DFT results

Experiment gives unstrained Ge2Sb2Te5 (hexagonal, P-3m1) an optical gap of 0.5 eV. hexagonal GST225 (P-3m1, No. 164) (at the lattice parameters of Ge2Bi2Te5) was studied in LDA (VWN), where its calculated band gap equals 0.49 eV.
Experiment gives unstrained FeCl2 (hexagonal, R-3m) an ordered moment of 4.4 μB (for Fe, neutron diffraction). rhombohedral FeCl2 (iron dichloride) (R-3m, No. 166) (biaxial ε_∥ = -0.75%, (0001) plane) was studied in vdW-DF2, where its density of states within about 0.2 eV of the Fermi level equals 1.068 states/eV per atom, its mean Fermi velocity equals 1.112 10⁵ m/s, its spin polarisation near the Fermi level equals -100 % and its largest spin moment on one atom equals 3.557 μB.
A sheet of Cd1 Cl6 Ni2 was studied in PBEsol, where its formation energy equals -0.81 eV per atom.
A sheet of Bi2Te3 (dibismuth tritelluride) was studied in WC, where its electron affinity equals 4.48 eV.
orthorhombic Cd3 F8 Mg1 (Immm, No. 71) (at the lattice parameters of MgMn3F8) was studied in r²SCAN, where its calculated smallest direct gap equals 4.324 eV.
In experiments on PbTiO3 (P4mm), the volume is 12.67 Å³/atom (158 K, diffraction). cubic lead(II) titanate (Pm-3m, No. 221) (relaxed from Pmmm) was studied in PBE+U, where its volume equals 12.6 Å³ per atom.
Within PET-OMat-S (machine-learned potential), trigonal Al1 In2 Sb3 (P3m1, No. 156) is found to have a shear modulus (Hill average) of 19.14 GPa, a Young's modulus (Hill average) of 49.35 GPa, an elastic constant C11 of 67.77 GPa, an elastic constant C12 of 26.51 GPa, an elastic constant C13 of 21.39 GPa and an elastic constant C33 of 76.87 GPa.
D022 hafnium trialuminide was studied in LAK, where its volume equals 17.3 Å³ per atom.